Calculated properties

Task: estimate the DFT (PBEsol) result for NbMoNi6 (P-6m2, no. 187) (2.5 GPa).
Answer: volume 12 Å³/atom

Q: What does rev-vdW-DF2 give for LiSbO3 (lithium antimonate) (R-3, no. 148) (under biaxial strain of -4.5% in the (11-20) plane)?
A: The calculated smallest direct gap is 2.994 eV.

Q: What does r2SCAN+rVV10 give for Ge2Ga2Te5 (P-3m1, no. 164)?
A: The density of states within about 0.2 eV of the Fermi level is 0.343 states/eV per atom.

Q: What does PET-OMAD-S+D3(BJ) (machine-learned potential) give for tetragonal sodium niobate (P4/mbm, no. 127) (under biaxial strain of -0.5% in the (100) plane)?
A: The volume is 12 Å³/atom.
In experiments on unstrained NaNbO3 (Pbcm), the volume is 11.92 Å³/atom (diffraction).

Task: estimate the rigid-ion Morse (force field) result for rutile GeO2 (P42/mnm) (+2% biaxial strain in the (100) plane).
Answer: volume 10 Å³/atom
When unstrained GeO2 (P42/mnm) is measured, the volume is 9.20 Å³/atom (diffraction).

Task: estimate the PET-OMat-S (machine-learned potential) result for Mo3Ti (Pm-3n, no. 223).
Answer: longitudinal speed of sound in a polycrystal 6.086 km/s, transverse speed of sound in a polycrystal 3.194 km/s and elastic Debye temperature 421.8 K

Task: estimate the HSEsol result for pyrite iron disulfide.
Answer: calculated smallest direct gap 1.805 eV

Task: estimate the PBE0 result for In3GaSe4 (P3m1).
Answer: calculated band gap 1.8 eV

Task: estimate the DFT (PBEsol) result for ZrS2 (zirconium disulfide) (P2_1/c, no. 14) (ε_biax = +2.4% in the (001) plane, all other strains zero).
Answer: calculated smallest direct gap 0.979 eV

Task: estimate the DFT (PBEsol) result for LiInPb2O6 (Pmm2, no. 25).
Answer: density 6.992 g/cm³, mean distance to the nearest neighbour 2.073 Å, lattice constant a 3.480 Å, lattice constant b 8.294 Å, lattice constant c 5.201 Å and mean distance from the Pb site to its 5 nearest neighbours 2.132 Å

Q: What does MACE-MPA-0 (machine-learned potential) give for Nb2O5 (niobium pentoxide) (P2_1/m, no. 11) (remark: doubtful: it includes the strain energy of another functional's geometry)?
A: The formation energy is -2.7 eV/atom.
In experiments on Nb2O5 (high-temperature form, P2/m), the formation enthalpy is -454 kcal/mol (298 K).

Task: estimate the r2SCAN+rVV10 result for Pb3MgO4 (P4/mmm, no. 123) (remark: without LO-TO splitting).
Answer: highest zone-center phonon 623 cm-1

Task: estimate the r2SCAN+rVV10 result for LuGaAl2S6 (R3) (remark: doubtful).
Answer: electron effective mass 0.34 m_e

Q: What does r2SCAN meta-GGA give for Sn2ZrTiO6 (Pmm2, no. 25) (constrained to the Pb2ZrTiO6 lattice) (remark: doubtful: the result may have an error that comes from the set-up or the analysis)?
A: The electron effective mass is 0.53 m_e.

Task: estimate the PBE+U result for VReO4 (Cmcm, no. 63).
Answer: largest spin moment on one atom 1.820 μB

Q: What does DFT (PBEsol) give for In3GaAsSb3 (Cm, no. 8)?
A: The formation energy is -0.1 eV/atom.